[GW (G0W0@PBE)] wurtzite GaP: calculated band gap = 2.0 eV [measured: GaP (P63mc): band gap = 2.19 eV (nanostructure, film, 10 K, photoluminescence excitation)]